Task: estimate the GGA-PBE result for Pt$_2$IrNiSi$_4$ (Pm).
Answer: lattice parameter a 5.456 Å, unit-cell edge length b 3.520 Å, unit-cell edge length c 5.999 Å, theoretical density 10.86 g cm⁻³, mean nearest-neighbour distance 2.396 Å and ∠(a, c) of the conventional cell 90.08 °

Q: What does PET-OMat-S (machine-learned potential) give for Si5C3 (P-43m) (+3% biaxial strain in the (001) plane, other dimensions held)?
A: The strain-induced change in total energy is 25.80 meV atom⁻¹ and the mean in-plane normal stress in the tension-positive convention is 10.14 GPa.

Q: What does GGA-PBEsol give for willemite-II silicon nitride (I$\bar{4}$3d) (uniaxially strained by +1.5% along [111], zero transverse strain)?
A: The computed E$_g$ is 3.86 eV.
Experiment gives unstrained Si3N4 (amorphous) a band gap of 5.0 eV (approximate value).

Task: estimate the GGA-PBEsol result for a sheet of Nb2SeTe3 (+1.6% uniaxial strain along a shortest lattice vector).
Answer: lattice parameter a 3.598 Å, unit-cell edge length b 6.184 Å, mean nearest-neighbour distance 2.669 Å, vertical height h between the lowest and highest atoms 3.740 Å, min. Se–1NN distance 2.555 Å and longest Se–neighbour distance in the first coordination sphere 2.566 Å

Q: What does GGA-PBE give for CuPt-ordered GaAlAs$_2$ (uniaxial [1$\bar{1}$00] strain of -1.5%)?
A: The lattice parameter a is 4.027 Å, the unit-cell edge length c is 19.96 Å, the theoretical density is 4.337 g cm⁻³, the mean nearest-neighbour distance is 2.475 Å, the min. Ga–1NN distance is 2.480 Å and the longest Ga–neighbour distance in the first coordination sphere is 2.498 Å.

Q: What does GGA-PBEsol give for Li$_2$Ca (Fd$\bar{3}$m)?
A: The volume per atom is 27.2 A^3/atom.
Measurements on it find a volume of 28.94 Å³/atom (diffraction).

Q: What does GGA-PBEsol give for Pb$_2$GeSn (P3m1)?
A: The density of states within about 0.2 eV of the Fermi energy is 0.258 states/eV per atom and the average electron speed at the Fermi level is 4.292 10⁵ m/s.

Q: What does r2SCAN meta-GGA give for Zn$_4$Te$_3$S (Cm)?
A: The theoretical density is 5.361 g cm⁻³, the mean nearest-neighbour distance is 2.496 Å, the lattice parameter a is 15.56 Å, the unit-cell edge length b is 4.199 Å, the unit-cell edge length c is 7.243 Å and the ∠(a, c) of the conventional cell is 117.7 °.

Q: What does r2SCAN+rVV10 give for LaIr$_3$Si$_2$ (P6/mmm)?
A: The volume per atom is 16.7 A^3/atom.

Q: What does GGA-PBEsol give for Co$_2$PtNi (R3m)?
A: The volume per atom is 11.9 A^3/atom.

Q: What does GGA-PBEsol give for Ba$_2$ZrPbO$_6$ (Fm$\bar{3}$m) ((111) in-plane biaxial strain of +1.5%)?
A: The volume per atom is 15.4 A^3/atom.

Task: estimate the LDA+U result for vanadium diiodide (P$\bar{3}$m1).
Answer: net magnetization 1.00 μB/atom